formula	symmetry	system	theory	remark	result	expt.
InPd6Fe	#123	-	PET-OMat-S (machine-learned potential)	without LO-TO splitting	highest optical phonon frequency at Γ 206 cm⁻¹	-
CuAu-ordered Ga2SbAs	-	+1.6% (110) biaxial strain, out-of-plane dimension fixed	DFT (LDA)	-	computed band-gap energy 0.00 eV	unstrained GaAs0.5Sb0.5 (alloy, F-43m): band gap = 0.81 eV
matlockite-type BaFBr	-	-	PET-OMat-S+D3(BJ) (machine-learned potential)	-	volume per atom 25.6 A^3/atom	volume = 25.20 Å³/atom (diffraction)
Mg2ZrO4	Imma	+3% uniaxial strain along [010]	DFT-PBEsol	-	cell length a 6.039 Å; b lattice parameter 6.496 Å; lattice parameter c 8.505 Å; density ρ 4.058 g/cc; mean NN distance 2.044 Å; minimum first-shell distance around O 2.014 Å	-
MgCdSn2P4	I-4	+1% biaxial strain in the (001) plane	PET-OMat-S (machine-learned potential)	-	energy relative to the unstrained structure 1.176 meV per atom; average in-plane normal stress (+ tensile, − compressive) 0.720 GPa	-
AlScLa2S6	#123	-	DFT-r2SCAN	-	density ρ 4.143 g/cc; mean NN distance 2.540 Å; cell length a 4.799 Å; lattice parameter c 9.438 Å; first-shell ⟨d⟩ at the S site 2.370 Å	-
AgNi3Li3O8	#166	-	DFT-PBEsol	-	cell length a 5.841 Å; lattice parameter c 14.18 Å; density ρ 5.147 g/cc; mean NN distance 1.953 Å; minimum first-shell distance around Ag 2.099 Å; maximum first-shell bond length around silver 2.099 Å	-
Sn3Ge4Si3	Cm	-0.8% biaxial strain in the (100) plane	GFN1-xTB (tight binding)	-	energy relative to the unstrained structure 1.196 meV per atom; average in-plane normal stress (+ tensile, − compressive) -0.929 GPa	-